DFT (PBEsol) predicts that Ta3VN4 [P-6m2] has a volume per atom of 10.1 Å3/atom.
r2SCAN meta-GGA gives Fr$_{2}$TlAlF$_{6}$ [Fm$\bar{3}$m] a volume per atom of 19.1 Å3/atom.
SevenNet-l3i5 (machine-learned potential) gives CsKSnF$_{6}$ [C2] a volume per atom of 24.0 Å3/atom.
r2SCAN meta-GGA predicts that perovskite YVO$_{3}$ [Pnma] has a volume per atom of 11.2 Å3/atom. In the lab, YVO3 (Pnma) shows a volume of 11.14 Å³/atom (diffraction).
r2SCAN meta-GGA gives AgCuGa$_{2}$Se$_{4}$ [Amm2] a volume per atom of 23.3 Å3/atom.
r2SCAN meta-GGA gives Ga5P4Sb [Cm] a volume per atom of 21.7 Å3/atom.
DFT (PBEsol) gives Li$_{3}$BrI$_{2}$ [Imm2] a volume per atom of 29.2 Å3/atom.
r2SCAN meta-GGA gives Mg$_{2}$Cd$_{2}$TeSe$_{3}$ [C2] a volume per atom of 29.1 Å3/atom.